Simulation summary

* ScInO3 [C2/m], (100)-oriented surface, thickness t = 5.8 Å: DFT-PBE calculated smallest valence-to-conduction band gap at the same k-point 2.842 eV
* cadmium chloride [R-3m]: HSE06@PBE calculated smallest valence-to-conduction band gap at the same k-point 4.914 eV [lab value: band gap 6.4 eV (single crystal, near-normal-incidence reflectance)]
* rutile-type zirconia, (100)-oriented surface, thickness t = 7.4 Å: HSE06@PBE calculated smallest valence-to-conduction band gap at the same k-point 5.576 eV [lab value: bulk ZrO2 (monoclinic, P21/c): smallest direct gap 5.3 eV (electron energy loss spectroscopy)]
* Al3P2As [P3m1]: DFT-HSE06 calculated smallest valence-to-conduction band gap at the same k-point 3.153 eV
* BiSbSe3 [R3m], nanosheet, 2 layers thick: DFT-HSE06 calculated smallest valence-to-conduction band gap at the same k-point 0.745 eV
* PbZnS2 [R3m], (11-20) surface, 7.8 Å film: HSE06@PBE calculated smallest valence-to-conduction band gap at the same k-point 2.733 eV
* CdZn2S2Se [Imm2], (100)-oriented surface, thickness t = 4.0 Å: HSE06@PBE calculated smallest valence-to-conduction band gap at the same k-point 3.294 eV
* marcasite ruthenium diphosphide: HSEsol calculated smallest valence-to-conduction band gap at the same k-point 1.775 eV
* CuYOS [R3m], (11-20)-oriented surface, thickness t = 7.6 Å: HSEsol calculated smallest valence-to-conduction band gap at the same k-point 2.966 eV
* 4H-tin disulfide [P63mc]: r2SCAN+rVV10 calculated smallest valence-to-conduction band gap at the same k-point 1.707 eV [lab value: SnS2 (P-3m1): smallest direct gap 2.88 eV (optical measurement)]
* HAlO2 [Pa-3], (001) surface, 7.1 Å film: HSE06@PBE calculated smallest valence-to-conduction band gap at the same k-point 5.778 eV
* Ag3AuS2 [R32], (0001)-oriented surface, thickness t = 11.0 Å: HSE06@PBE calculated smallest valence-to-conduction band gap at the same k-point 1.792 eV
* Al2CS [R3m], (11-20) surface, 8.6 Å film: PBE0@PBE calculated smallest valence-to-conduction band gap at the same k-point 2.315 eV
* MgZr2O5 [Cmcm], (001)-oriented surface, thickness t = 10.4 Å: HSE06@PBE calculated smallest valence-to-conduction band gap at the same k-point 5.435 eV
* beta-silicon nitride, (0001)-oriented surface, thickness t = 7.3 Å: SCAN calculated smallest valence-to-conduction band gap at the same k-point 2.205 eV [lab value: bulk Si3N4 (c (cubic), Fd-3m): band gap 4.8 eV]
* disilicon dinitride oxide, (110)-oriented slab, ca. 14 Å thick, outermost nitrogen exchanged for phosphorus: HSE06@PBE calculated smallest valence-to-conduction band gap at the same k-point 2.959 eV
* Li4CdP2 [R-3m], (11-20)-oriented surface, thickness t = 4.4 Å: HSE06@PBE calculated smallest valence-to-conduction band gap at the same k-point 2.001 eV
* In3P2As [Imm2], (100)-oriented surface, thickness t = 4.2 Å: DFT (LDA) calculated smallest valence-to-conduction band gap at the same k-point 1.613 eV
* Mg2AsI [R3m], (11-20)-oriented surface, thickness t = 6.6 Å: HSE06@PBE calculated smallest valence-to-conduction band gap at the same k-point 2.091 eV
* α-cristobalite GeO2 [P41212], (100) surface, 5.0 Å film: PBE0@PBE calculated smallest valence-to-conduction band gap at the same k-point 6.297 eV [lab value: bulk GeO2 (rutile, P42/mnm): band gap 4.68 eV (10 K, optical absorption)]
* As4S3Se3 [Cm], sheet, 1 layer: PBEsol+D3(BJ) calculated smallest valence-to-conduction band gap at the same k-point 0.933 eV
* TaVO5 [P21/m], (010)-oriented surface, thickness t = 3.7 Å: DFT-PBE calculated smallest valence-to-conduction band gap at the same k-point 1.920 eV
* zinc blende ZnS, (110)-oriented surface, thickness t = 13.3 Å: PBE0@PBE calculated smallest valence-to-conduction band gap at the same k-point 4.293 eV [lab value: bulk ZnS (cubic, F-43m): band gap 3.8 eV (single crystal)]
* GaAlAs2 [C2]: PBE0@PBE calculated smallest valence-to-conduction band gap at the same k-point 2.248 eV